Calculated properties

Co2Mo (space group Fd-3m, cubic)
functional: rev-vdW-DF2
net magnetic moment: 0.4 μB per atom

rock-salt YN
functional: DFT (PBE)
density: 5.795 g/cm³
mean distance to the nearest neighbour: 2.452 Å
lattice constant a: 4.904 Å
mean distance from the N site to its 6 nearest neighbours: 2.452 Å
experiment: density 5.9 g/cm³, a = 4.88 Å (X-ray diffraction)

SnSiO4 (space group Cmmm, orthorhombic)
functional: DFT-LDA
calculated band gap: 2.5 eV

Ga3AlO6 (space group R3, rhombohedral), (10-10) plane strained biaxially by -1.6%
functional: GFN1-xTB (tight binding)
volume: 10 Å³ per atom